Formula  Space group  System  Method  Result  measured
ordered Ga₀.₅Al₀.₅N  P3m1, No. 156  +1% [0001] uniaxial strain  DFT (PBEsol)  lowest optical phonon at the zone centre (negative if imaginary) 115.4 cm⁻¹; mean electronic relative permittivity 5.160; long-wavelength refractive index (mean over directions) 2.272; birefringence (extraordinary less ordinary index) 0.047  Ga0.5Al0.5N (alloy, P63mc): electronic permittivity = 4.4 (film, in the basal plane, infrared ellipsometry)
MoSeTe  -  freestanding sheet  DFT (PBEsol)  lowest optical phonon at the zone centre (negative if imaginary) 135.8 cm⁻¹  -